BaSrHf2O6 in P4/mmm, -1% uniaxial strain along [010]
functional: HSE
calculated Eg (direct): 5.383 eV

AlInO3, 2D sheet
functional: GGA-PBE
calculated Eg (direct): 1.599 eV

SnGeSi in Cm
functional: GGA-PBE
cell volume per atom: 26.3 A^3/atom

ordered SnS1.5Se0.5 in P3m1
functional: PBE+D3(BJ)
electron effective mass: 0.34 m₀

CoNiRuSi6 in Imm2, at 16 GPa
functional: GGA-PBE
cell volume per atom: 12.7 A^3/atom

CoNi6PtSi4 in Pm, +0.8% [010] uniaxial strain
functional: GGA-PBE
longest center-to-vertex distance in the Co coordination polyhedron: 2.836 angstrom
strain averaged over the two transverse directions: -0.340 %

hafnium orthosilicate in Cmmm
functional: GGA-PBEsol
remark: without LO-TO splitting
highest-frequency Γ mode without LO–TO splitting: 853 cm^-1
observed: HfSiO4 (I41/amd): highest zone-centre phonon = 1022 cm⁻¹ (powder, Raman spectroscopy)

ZrTl in P4/nmm
functional: r2SCAN+rVV10
D(E) averaged from about 0.2 eV below to about 0.2 eV above EF: 1.037 states/eV per atom
avg. Fermi velocity vF: 3.411 10⁵ m/s

ordered MnTe0.75Se0.25 in R-3m, +1.5% strain along [0001], no Poisson relaxation
functional: GGA-PBE
largest local magnetic moment (spin contribution): 4.434 μ_B

AgF2Li in R-3m
functional: GGA-PBEsol
second-order elastic constant C33: 245.3 GPa
second-order elastic constant C44: 0.74 GPa
Poisson's ratio (Voigt–Reuss–Hill average): 0.395

AgEu5Sn3 in P63/mcm
functional: PBE+U
largest local magnetic moment (spin contribution): 6.770 μ_B

zinc-blende aluminium phosphide in F-43m, +3.6% [110] uniaxial strain
functional: GFN1-xTB (tight binding)
remark: without LO-TO splitting
highest-frequency Γ mode without LO–TO splitting: 368 cm^-1
observed: unstrained AlP (F-43m): zone-centre TO phonon = 54.6 meV, or 440 cm⁻¹ (300 K)

C14 Co2Ta, spin-paired calculation
functional: GGA-PBE
D(E) averaged from about 0.4 eV below to about 0.4 eV above EF: 1.464 states/eV per atom
energy difference ΔE relative to the calculation started from ferromagnetic (FM) order: 0.03 meV per Co atom

Ge2S5Sb2, 2D sheet
functional: DFT-LDA
E_vac − E_VBM: 5.38 eV

Cs2NbS6Ta in Fm-3m
functional: GGA-PBE
E_form: -0.97 eV/atom

wurtzite cadmium(II) oxide
functional: MACE-MPA-0 (machine-learned potential)
elastic Debye temperature θD: 224.1 K
observed: CdO (cubic, Fm-3m): Debye temperature = 415 K

BiSbSe2Te in R3m
functional: PET-OMat-S+D3(BJ) (machine-learned potential)
remark: without LO-TO splitting
highest-frequency Γ mode without LO–TO splitting: 178 cm^-1
observed: highest zone-centre phonon = 186.6 cm⁻¹ (5 K, polarised Raman scattering)

Sn4S5Se3, sheet, +1% uniaxial strain in its plane, at right angles to a shortest lattice vector, other dimensions held
functional: HSEsol
remark: doubtful
CBM depth below vacuum: 4.97 eV

Ba2CrMnO6 in P4/mmm
functional: GGA-PBEsol
remark: not the ground state
cell volume per atom: 11.9 A^3/atom

IrMoNi5W in Amm2
functional: r²SCAN
D(E) averaged from about 0.2 eV below to about 0.2 eV above EF: 0.726 states/eV per atom

AgAl2Ni in R3m
functional: GGA-PBE
a: 2.853 angstrom
lattice constant c: 25.71 angstrom
ρ_calc: 6.061 g/cc
mean NN distance: 2.597 angstrom

alpha-Ti in P63/mmc, +1.5% biaxial strain in the (0001) plane
functional: PET-MAD-S 1.6 (machine-learned potential)
energy difference ΔE with respect to the unstrained lattice: 5.017 meV/atom
mean in-plane stress (negative in compression): 3.047 GPa

ordered Ge0.5Si0.5O2 in P321
functional: HSE06@PBE
calculated Eg (direct): 5.913 eV

CaCl2-type CaBr2 in Pnnm
functional: r²SCAN
lowest zone-centre optic mode frequency (negative when imaginary): 34.67 cm^-1

AuBiNb2O6 in Pmm2
functional: MACE-MPA-0 (machine-learned potential)
remark: doubtful: it relaxed to a cell whose proportions differ from the given one's by over 8%
cell volume per atom: 14.8 A^3/atom

ordered AlSb0.25As0.75 in P-43m, biaxially strained by +1.5% in the (001) plane, cell otherwise fixed
functional: r²SCAN
calculated band-gap energy: 1.06 eV

LiTe2V in R-3m
functional: PET-OMat-S (machine-learned potential)
E_form: -0.53 eV/atom

BaFe4O7Y in P1
functional: r²SCAN
calculated Eg sampled on the k-grid (possibly larger than the full-zone gap, set to 0 when less than 0.1 eV): 0.00 eV

Ba2O6SnTi in Amm2
functional: GGA-PBE
calculated Eg (direct): 2.529 eV

Nb6PbSn in Pm-3
functional: GGA-PBE
D(E) averaged from about 0.2 eV below to about 0.2 eV above EF: 1.380 states/eV per atom

Li2ZrMoO4 in P-6m2, +1.5% biaxial strain in the (0001) plane
functional: MACE-MPA-0 (machine-learned potential)
cell volume per atom: 11.0 A^3/atom

VWMoSi6 in Fmm2
functional: PET-MAD-S 1.6 (machine-learned potential)
cell volume per atom: 13.0 A^3/atom